| formula | space group | system | functional | result | measured |
|---|---|---|---|---|---|
| RbZnSb | P6₃/mmc, #194 | - | HSE06 | calculated E_gap 1.26 eV | - |
| CoNi₂B | Pnma, #62 | (110) surface, slab: large | RPBE | energy of carbon adsorption with the revised Perdew–Burke–Ernzerhof (RPBE) functional 1.50 eV; energy of oxygen adsorption with the revised Perdew–Burke–Ernzerhof (RPBE) functional -0.72 eV; RPBE adsorption energy of C relative to that of O 2.22 eV | - |
| Y₅Bi₂InS₁₂ | C2/c, #15 | (111) surface | r²SCAN | specific surface energy 0.46 J m-2 | - |
| TiInB | P6̄m2, #187 | (0001) surface, slab: large | BEEF-vdW, on RPBE's structures | E_ads of CO (BEEF-vdW) -0.06 eV | - |
| In₂SbP | I4̄2d, #122 | - | HSE06+D3 | magnetization M 0.00 μB per atom | - |
| AgScInO3(OH) | P21/m | - | r²SCAN | formation enthalpy -1.99 eV/atom | - |
| KBiS2 | R-3m | - | r2SCAN+rVV10 | cell volume per atom 26.8 Å3/atom | volume = 27.18 Å³/atom (293 K, diffraction) |
| rhodium monoboride | P6₃/mmc, #194 | (112̄3) surface | r²SCAN | electron work function 4.90 eV | - |
| ZrGeSi | Cmcm, #63 | (021) surface | r²SCAN | specific surface energy 1.29 J m-2 | - |
| Nd3MnSi5 | P-62m | neutral Mn vacancy, Mn-rich | r²SCAN | E_form 0.61 eV | - |
| V₂₄Si₂₄SbAs₂₂Te | P4mm, #99 | (001) surface, slab: large | r²SCAN | adsorption energy E_ads of H at the r2SCAN level -0.18 eV; r2SCAN-calculated adsorption energy E_ads for OH 0.06 eV; E_ads(H) − E_ads(OH) (r²SCAN) -0.24 eV | - |
| Ca₃Ir₂ | R3̄, #148 | compare: mixture | GGA-PBEsol | PBEsol band gap 0.00 eV | - |